Computed values

TiSnO₄ [P3̄m1, #164], under 2 GPa pressure
functional: DFT-PBE
a-axis length: 6.063 Å
unit-cell edge length c: 9.955 Å
crystallographic density D_x: 2.417 g/cm³
mean nearest-neighbour (NN) spacing: 1.844 Å
⟨d⟩ from the Ti site to its 4 NNs: 1.818 Å

C₃Si₂ [R3m, #160], ε_biax = -3% in the (112̄0) plane
functional: DFT-PBEsol
a-axis length: 2.934 Å
unit-cell edge length c: 36.40 Å
crystallographic density D_x: 3.316 g/cm³
mean nearest-neighbour (NN) spacing: 1.694 Å
minimum first-shell distance around C: 1.507 Å
maximum first-shell bond length around carbon: 1.837 Å

Sn₃Ge₄Se₄Te₃ [R3m, #160], ε_biax = +0.8% in the (0001) plane
functional: DFT-PBEsol
a-axis length: 4.176 Å
unit-cell edge length c: 71.65 Å
crystallographic density D_x: 6.194 g/cm³
mean nearest-neighbour (NN) spacing: 2.857 Å
minimum first-shell distance around Ge: 2.747 Å
maximum first-shell bond length around germanium: 3.051 Å

AuCuSn8 [C222], +0.8% uniaxial strain along [010]
functional: DFT-PBE
a-axis length: 6.532 Å
b-axis lattice constant: 11.92 Å
unit-cell edge length c: 6.562 Å
crystallographic density D_x: 7.864 g/cm³
mean nearest-neighbour (NN) spacing: 2.824 Å
minimum first-shell distance around Sn: 2.813 Å

Mg₂AsCl [R3m, #160], [0001] axis strained uniaxially by +1.5%
functional: DFT-PBE
a-axis length: 4.375 Å
unit-cell edge length c: 20.02 Å
crystallographic density D_x: 2.386 g/cm³
mean nearest-neighbour (NN) spacing: 2.551 Å
minimum first-shell distance around As: 2.478 Å
maximum first-shell bond length around arsenic: 2.542 Å

Hf3Ti2Ga3 [P63/mcm], +1.2% biaxial strain in the (0001) plane
functional: DFT-r2SCAN
a-axis length: 7.916 Å
unit-cell edge length c: 5.411 Å
crystallographic density D_x: 9.505 g/cm³
mean nearest-neighbour (NN) spacing: 2.740 Å
minimum first-shell distance around Ti: 2.706 Å
maximum first-shell bond length around titanium: 2.775 Å

MoFeNi2 [Pmmm], +2% biaxial strain in the (001) plane
functional: DFT-PBEsol
a-axis length: 2.594 Å
b-axis lattice constant: 3.745 Å
unit-cell edge length c: 4.952 Å
crystallographic density D_x: 9.291 g/cm³
mean nearest-neighbour (NN) spacing: 2.443 Å
minimum first-shell distance around Fe: 2.476 Å

Sr₂Lu₂Mn₄O₁₁ [Cmmm, #65]
functional: PBE+U
a-axis length: 7.997 Å
b-axis lattice constant: 15.26 Å
unit-cell edge length c: 3.776 Å

ZrTaGe₂ [Pmm2, #25], under 2.5 GPa pressure
functional: DFT-PBEsol
a-axis length: 3.033 Å
b-axis lattice constant: 4.306 Å
unit-cell edge length c: 5.323 Å
crystallographic density D_x: 9.972 g/cm³
mean nearest-neighbour (NN) spacing: 2.763 Å
minimum first-shell distance around Zr: 2.809 Å

HfZrO4 [P21/m], -1.5% biaxial strain in the (010) plane
functional: DFT-PBE
a-axis length: 5.175 Å
b-axis lattice constant: 3.650 Å
unit-cell edge length c: 7.101 Å
crystallographic density D_x: 8.262 g/cm³
mean nearest-neighbour (NN) spacing: 2.068 Å
minimum first-shell distance around Hf: 2.054 Å

LaIr₃ [R3̄m, #166], ε_biax = -0.8% in the (0001) plane
functional: DFT-PBEsol
a-axis length: 5.303 Å
unit-cell edge length c: 26.53 Å
crystallographic density D_x: 16.55 g/cm³
mean nearest-neighbour (NN) spacing: 2.734 Å
minimum first-shell distance around Ir: 2.603 Å
maximum first-shell bond length around iridium: 2.749 Å
experiment: unstrained LaIr3 (rhombohedral PuNi3 type, R-3m): a = 5.32, c = 26.34 Å (hexagonal setting, diffraction)

LiBiTi₂O₆ [R3, #146], ε_biax = +3% in the (0001) plane
functional: DFT-PBEsol
a-axis length: 5.525 Å
unit-cell edge length c: 13.40 Å
crystallographic density D_x: 5.733 g/cm³
mean nearest-neighbour (NN) spacing: 1.943 Å
minimum first-shell distance around O: 1.861 Å
maximum first-shell bond length around oxygen: 2.523 Å

GeHfO₄ [P6̄m2, #187]
functional: DFT-r2SCAN
a-axis length: 5.994 Å
unit-cell edge length c: 9.701 Å
crystallographic density D_x: 3.468 g/cm³
mean nearest-neighbour (NN) spacing: 1.779 Å

WP₂ (tungsten diphosphide) [C2/m, #12]
functional: DFT-r2SCAN
a-axis length: 8.481 Å
b-axis lattice constant: 3.191 Å
unit-cell edge length c: 7.475 Å
crystallographic density D_x: 9.252 g/cm³
mean nearest-neighbour (NN) spacing: 2.384 Å
cell angle beta (conventional cell): 119.3 °
experiment: a = 8.49, b = 3.162, c = 7.456 Å (alpha, monoclinic OsGe2-type, single crystal, single-crystal X-ray diffraction, on the paper's own axes), density 9.3 g/cm³ (α)

CdZn₂SeTe₂ [Cm, #8], ε_biax = +2.4% in the (010) plane
functional: DFT-r2SCAN
a-axis length: 14.68 Å
b-axis lattice constant: 4.230 Å
unit-cell edge length c: 6.259 Å
crystallographic density D_x: 5.439 g/cm³
mean nearest-neighbour (NN) spacing: 2.593 Å
minimum first-shell distance around Se: 2.494 Å

SnGeO₂ [P4/nmm, #129]
functional: r2SCAN+rVV10
a-axis length: 3.681 Å
unit-cell edge length c: 9.067 Å
crystallographic density D_x: 6.036 g/cm³
mean nearest-neighbour (NN) spacing: 2.139 Å
minimum first-shell distance around Sn: 2.193 Å
maximum first-shell bond length around tin: 2.193 Å

MgHfFe₂Pt₂ [Imm2, #44], ε_biax = +2% in the (001) plane
functional: DFT-PBE
a-axis length: 4.926 Å
b-axis lattice constant: 5.487 Å
unit-cell edge length c: 7.133 Å
crystallographic density D_x: 12.14 g/cm³
mean nearest-neighbour (NN) spacing: 2.638 Å
minimum first-shell distance around Pt: 2.560 Å

LiPdGaF₆ [P3̄1c, #163], ε_biax = +1% in the (0001) plane
functional: DFT-r2SCAN
a-axis length: 5.116 Å
unit-cell edge length c: 9.055 Å
crystallographic density D_x: 4.806 g/cm³
mean nearest-neighbour (NN) spacing: 1.946 Å
minimum first-shell distance around Li: 2.001 Å
maximum first-shell bond length around lithium: 2.001 Å
experiment: unstrained LiPdGaF6 (P-31c): a = 5.057, c = 9.237 Å (single crystal, single-crystal four-circle diffractometry)

SnGe₅Si₂ [R3m, #160], ε_biax = -1.5% in the (0001) plane
functional: DFT-PBE
a-axis length: 4.032 Å
unit-cell edge length c: 40.55 Å
crystallographic density D_x: 4.696 g/cm³
mean nearest-neighbour (NN) spacing: 2.468 Å
minimum first-shell distance around Sn: 2.571 Å
maximum first-shell bond length around tin: 2.616 Å

2H-copper aluminum oxide, under 5 GPa pressure
functional: DFT-PBEsol
a-axis length: 2.818 Å
unit-cell edge length c: 11.23 Å
crystallographic density D_x: 5.266 g/cm³
mean nearest-neighbour (NN) spacing: 1.855 Å
minimum first-shell distance around O: 1.843 Å
maximum first-shell bond length around oxygen: 1.892 Å
experiment: CuAlO2 (P63/mmc) at ambient pressure: a = 2.863, c = 11.314 Å; CuAlO2 (rhombohedral, R-3m) at ambient pressure: density 5.104 g/cm³ (X-ray)

ZrTaSi₄ [F222, #22], [001] axis strained uniaxially by +2%
functional: DFT-PBEsol
a-axis length: 4.902 Å
b-axis lattice constant: 8.406 Å
unit-cell edge length c: 8.946 Å
crystallographic density D_x: 6.929 g/cm³
mean nearest-neighbour (NN) spacing: 2.621 Å
minimum first-shell distance around Zr: 2.668 Å

Sr₂ZrTiO₆ [P4/mmm, #123]
functional: DFT-PBEsol
a-axis length: 4.030 Å
unit-cell edge length c: 7.998 Å
crystallographic density D_x: 5.246 g/cm³
mean nearest-neighbour (NN) spacing: 2.134 Å

Ta2O5 [Pmmn], -0.5% biaxial strain in the (001) plane
functional: DFT-PBE
a-axis length: 3.851 Å
b-axis lattice constant: 13.06 Å
unit-cell edge length c: 3.908 Å
crystallographic density D_x: 7.465 g/cm³
mean nearest-neighbour (NN) spacing: 1.917 Å
minimum first-shell distance around O: 1.880 Å
experiment: unstrained Ta2O5 (rhombic): density 8.2 g/cm³

TaMo₃S₆Se₂ [Imm2, #44], [100] axis strained uniaxially by +1%
functional: PBE+D3(BJ)
a-axis length: 3.258 Å
b-axis lattice constant: 24.22 Å
unit-cell edge length c: 5.570 Å
crystallographic density D_x: 6.189 g/cm³
mean nearest-neighbour (NN) spacing: 2.430 Å
minimum first-shell distance around S: 2.395 Å

VNiCu [Imm2, #44], [001] axis strained uniaxially by -1.5%
functional: DFT-PBEsol
a-axis length: 2.498 Å
b-axis lattice constant: 3.663 Å
unit-cell edge length c: 7.406 Å
crystallographic density D_x: 8.487 g/cm³
mean nearest-neighbour (NN) spacing: 2.453 Å
minimum first-shell distance around Ni: 2.466 Å

Sc₅Al₂P₇ [C2/m, #12], ε_biax = -2% in the (010) plane
functional: DFT-r2SCAN
a-axis length: 11.56 Å
b-axis lattice constant: 5.320 Å
unit-cell edge length c: 8.092 Å
crystallographic density D_x: 3.336 g/cm³
mean nearest-neighbour (NN) spacing: 2.516 Å
minimum first-shell distance around P: 2.437 Å

CdIn₂GeO₆ [P6̄m2, #187], under 4 GPa pressure
functional: DFT-PBE
a-axis length: 3.509 Å
unit-cell edge length c: 12.39 Å
crystallographic density D_x: 6.418 g/cm³
mean nearest-neighbour (NN) spacing: 2.003 Å
minimum first-shell distance around Cd: 2.026 Å
maximum first-shell bond length around cadmium: 2.026 Å

Pd₄GeSi [P6̄m2, #187], under 3 GPa pressure
functional: DFT-PBE
a-axis length: 4.239 Å
unit-cell edge length c: 5.636 Å
crystallographic density D_x: 9.964 g/cm³
mean nearest-neighbour (NN) spacing: 2.558 Å
minimum first-shell distance around Si: 2.447 Å
maximum first-shell bond length around silicon: 2.447 Å

Ge2SiN4 [P21/m]
functional: DFT-PBEsol
a-axis length: 7.913 Å
b-axis lattice constant: 3.035 Å
unit-cell edge length c: 7.944 Å
crystallographic density D_x: 4.588 g/cm³
mean nearest-neighbour (NN) spacing: 1.784 Å
cell angle beta (conventional cell): 119.5 °

In₂GaP₃ [I4̄m2, #119]
functional: DFT-PBEsol
a-axis length: 4.046 Å
unit-cell edge length c: 17.26 Å
crystallographic density D_x: 4.612 g/cm³
mean nearest-neighbour (NN) spacing: 2.460 Å

NbMoAl₁₀ [R3̄, #148], [0001] axis strained uniaxially by -3%
functional: DFT-PBEsol
a-axis length: 5.003 Å
unit-cell edge length c: 25.53 Å
crystallographic density D_x: 4.128 g/cm³
mean nearest-neighbour (NN) spacing: 2.671 Å
minimum first-shell distance around Al: 2.662 Å
maximum first-shell bond length around aluminum: 3.002 Å

Ba₂TiSnO₆ [P4/mmm, #123]
functional: DFT-PBE
a-axis length: 5.794 Å
unit-cell edge length c: 4.120 Å
crystallographic density D_x: 6.451 g/cm³
mean nearest-neighbour (NN) spacing: 2.193 Å
minimum first-shell distance around Ba: 2.897 Å
maximum first-shell bond length around barium: 2.906 Å